RhSb (space group #62) / r2SCAN / unit cell dimension a 5.988 Å / lattice parameter b 3.888 Å / lattice parameter c 6.398 Å / ρ 10.02 g/cm3 / average nearest-neighbor distance ⟨d$_{NN}$⟩ 2.598 Å / minimum nearest-neighbour distance 2.598 Å; vs expt.: a = 5.972, b = 3.862, c = 6.324 Å (diffraction, on the paper's own axes), density 10.27 g/cm³ (X-ray density)
Zr2Sn3S5Se5 (space group P1), P substituting for S (site 1 of 5), 1 in 10 / r²SCAN+D3(BJ) / unit cell dimension a 3.752 Å / lattice parameter b 5.938 Å / lattice parameter c 16.54 Å / average bond length at the dopant site (3 nearest neighbors) 2.595 Å / change in cell volume per atom -1.511 %
wolframite-type GaTaO4 (space group P2/c), Hf substituting for Ga, 12.5% Hf / r2SCAN / unit cell dimension a 4.629 Å / lattice parameter b 5.592 Å / lattice parameter c 5.007 Å / average bond length at the dopant site (6 nearest neighbors) 2.072 Å / change in cell volume per atom 1.892 %
CaLa$_{4}$Te$_{5}$ (space group #139) / r2SCAN / unit cell dimension a 4.572 Å / lattice parameter c 32.44 Å / ρ 6.041 g/cm3 / average nearest-neighbor distance ⟨d$_{NN}$⟩ 3.206 Å / minimum nearest-neighbour distance 3.157 Å
MgFe6Ge6 (space group P6/mmm) / PBEsol / unit cell dimension a 4.962 Å / lattice parameter c 7.885 Å / ρ 7.853 g/cm3 / average nearest-neighbor distance ⟨d$_{NN}$⟩ 2.467 Å / minimum nearest-neighbour distance 2.433 Å; vs expt.: a = 5.067, c = 8.047 Å, density 7.3 g/cm³
SrAg$_{2}$Si$_{2}$ (space group #139), substitutional Y impurity at the Sr site (Y$_{Sr}$), 1 in 5 / r2SCAN / unit cell dimension a 4.332 Å / lattice parameter c 10.55 Å / average bond length at the dopant site (16 nearest neighbors) 3.315 Å / change in cell volume per atom -1.930 %
MnFe$_{2}$Ni$_{3}$ (space group #12) / r2SCAN / unit cell dimension a 8.250 Å / lattice parameter b 2.581 Å / lattice parameter c 7.174 Å / ρ 8.140 g/cm3 / average nearest-neighbor distance ⟨d$_{NN}$⟩ 2.500 Å / β (conventional cell) 113.7 deg
chalcopyrite cadmium silicon arsenide (space group #122), substitutional Ge impurity at the Cd site (Ge$_{Cd}$), 1 in 10 / HSE06 / unit cell dimension a 5.945 Å / lattice parameter c 10.90 Å / average bond length at the dopant site (4 nearest neighbors) 2.682 Å / change in cell volume per atom 0.378 %
InCuFe$_{2}$Se$_{4}$ (space group #121), substitutional Hg impurity at the In site (Hg$_{In}$), 1 in 4 / r2SCAN / unit cell dimension a 5.674 Å / lattice parameter c 11.63 Å / average bond length at the dopant site (4 nearest neighbors) 2.659 Å / change in cell volume per atom -0.296 %
magnesium orthotitanate (space group #91), substitutional Te impurity at the Ti site (Te$_{Ti}$), 1 in 4 / HSE06 / unit cell dimension a 6.027 Å / lattice parameter c 8.537 Å / average bond length at the dopant site (6 nearest neighbors) 2.146 Å / change in cell volume per atom 3.736 %
PbN3Cl (space group No. 11), substitutional O on the Cl site (O_Cl), sublattice concentration 1/6 / r2SCAN / unit cell dimension a 5.453 Å / lattice parameter b 4.174 Å / lattice parameter c 7.686 Å / average bond length at the dopant site (16 nearest neighbors) 3.249 Å / change in cell volume per atom 0.691 %
ScInAlN3 (space group C2/c) / r2SCAN / unit cell dimension a 5.454 Å / lattice parameter b 9.355 Å / lattice parameter c 5.397 Å / ρ 5.842 g/cm3 / average nearest-neighbor distance ⟨d$_{NN}$⟩ 2.124 Å / β (conventional cell) 109.2 deg
2H-niobium disulfide, substitutional Ge impurity at the Nb site (Ge$_{Nb}$), 1 in 8 / r²SCAN+D3(BJ) / unit cell dimension a 3.358 Å / lattice parameter c 11.98 Å / average bond length at the dopant site (6 nearest neighbors) 2.515 Å / change in cell volume per atom 1.742 %
CaGe2O5 (space group Pbam), Br substituting for O (site 1 of 4), 1 in 20 / r2SCAN / unit cell dimension a 7.651 Å / lattice parameter b 8.445 Å / lattice parameter c 5.851 Å / average bond length at the dopant site (2 nearest neighbors) 2.522 Å / change in cell volume per atom 8.247 %
Na$_{2}$CdTiO$_{4}$ (space group #82) / HSE06 / unit cell dimension a 5.103 Å / lattice parameter c 9.270 Å / ρ 3.719 g/cm3 / average nearest-neighbor distance ⟨d$_{NN}$⟩ 1.989 Å / minimum nearest-neighbour distance 1.817 Å
InGa$_{3}$BP$_{5}$ (space group #160) / HSE06 / unit cell dimension a 3.799 Å / lattice parameter c 47.08 Å / ρ 4.145 g/cm3 / average nearest-neighbor distance ⟨d$_{NN}$⟩ 2.268 Å / minimum nearest-neighbour distance 1.954 Å
CrFeRh$_{14}$ (space group #123), substitutional Cu impurity at the Rh site (Cu$_{Rh}$) (site 2 of 5), 1 in 28 / r2SCAN / unit cell dimension a 5.354 Å / lattice parameter c 7.567 Å / average bond length at the dopant site (12 nearest neighbors) 2.686 Å / change in cell volume per atom -0.496 %
Mg$_{3}$La$_{3}$AuIn$_{2}$ (space group #189) / r2SCAN / unit cell dimension a 7.803 Å / lattice parameter c 4.727 Å / ρ 6.104 g/cm3 / average nearest-neighbor distance ⟨d$_{NN}$⟩ 3.061 Å / minimum nearest-neighbour distance 2.974 Å
Sr$_{2}$PtH$_{6}$ (space group #64) / HSE06 / unit cell dimension a 13.75 Å / lattice parameter b 5.648 Å / lattice parameter c 5.649 Å / ρ 5.700 g/cm3 / average nearest-neighbor distance ⟨d$_{NN}$⟩ 2.013 Å / minimum nearest-neighbour distance 1.651 Å
LaCu$_{2}$BiO$_{2}$Se$_{2}$ (space group #99), substitutional In impurity at the Bi site (In$_{Bi}$), 1 in 4 / r2SCAN / unit cell dimension a 3.981 Å / lattice parameter c 8.893 Å / average bond length at the dopant site (4 nearest neighbors) 2.235 Å / change in cell volume per atom -0.697 %
ZrTaIr$_{2}$ (space group #123), substitutional Ru impurity at the Ir site (Ru$_{Ir}$), 1 in 16 / r2SCAN / unit cell dimension a 3.002 Å / lattice parameter c 7.476 Å / average bond length at the dopant site (12 nearest neighbors) 2.886 Å / change in cell volume per atom 0.211 %
CdSbP (space group #5) / r2SCAN / unit cell dimension a 4.776 Å / lattice parameter b 11.59 Å / lattice parameter c 6.252 Å
hexagonal BaTiO3 (space group P63/mmc), H substituting for O (site 1 of 2), 1 in 18 / r2SCAN / unit cell dimension a 5.733 Å / lattice parameter c 14.00 Å / average bond length at the dopant site (2 nearest neighbors) 2.133 Å / change in cell volume per atom 0.582 %
InGa$_{2}$PAs$_{2}$ (space group #8), substitutional S impurity at the As site (S$_{As}$) (next to 3 Ga and 1 In), 1 in 12 / r2SCAN / unit cell dimension a 13.43 Å / lattice parameter b 4.074 Å / lattice parameter c 5.736 Å / average bond length at the dopant site (4 nearest neighbors) 2.530 Å / change in cell volume per atom 0.285 %
Sc$_{26}$CdN$_{27}$ (space group #225) / r2SCAN / unit cell dimension a 13.52 Å
TiMo7 (space group P4/mmm), Nb substituting for Mo (site 2 of 4), 1 in 28 / r2SCAN / unit cell dimension a 4.458 Å / lattice parameter c 6.310 Å / average bond length at the dopant site (8 nearest neighbors) 2.760 Å / change in cell volume per atom 0.539 %
3R-silver indium oxide, substitutional Rh impurity at the In site (Rh$_{In}$), 1 in 7 / r2SCAN / unit cell dimension a 3.255 Å / lattice parameter c 18.89 Å / average bond length at the dopant site (6 nearest neighbors) 2.059 Å / change in cell volume per atom -2.034 %
Ti$_{3}$Ni (space group #44), substitutional Co impurity at the Ni site (Co$_{Ni}$), 1 in 9 / r2SCAN / unit cell dimension a 2.872 Å / lattice parameter b 8.869 Å / lattice parameter c 4.826 Å / average bond length at the dopant site (6 nearest neighbors) 2.448 Å / change in cell volume per atom -0.038 %
ZrAuAl2 (space group P4/mmm), Hg substituting for Al, 1 in 16 / r2SCAN / unit cell dimension a 4.187 Å / lattice parameter c 4.015 Å / average bond length at the dopant site (12 nearest neighbors) 2.974 Å / change in cell volume per atom 1.208 %
LaY2In (space group I-4m2) / r2SCAN / unit cell dimension a 4.822 Å / lattice parameter c 10.34 Å
Ca$_{4}$N$_{2}$BrI (space group #166), substitutional O impurity at the Br site (O$_{Br}$), 1 in 4 / r2SCAN / unit cell dimension a 3.752 Å / lattice parameter c 41.25 Å / average bond length at the dopant site (6 nearest neighbors) 2.761 Å / change in cell volume per atom -2.551 %
NbW$_{2}$Mo$_{2}$S$_{10}$ (space group #8) / r²SCAN+D3(BJ) / unit cell dimension a 26.99 Å / lattice parameter b 3.211 Å / lattice parameter c 6.330 Å / ρ 5.973 g/cm3 / average nearest-neighbor distance ⟨d$_{NN}$⟩ 2.404 Å / β (conventional cell) 99.55 deg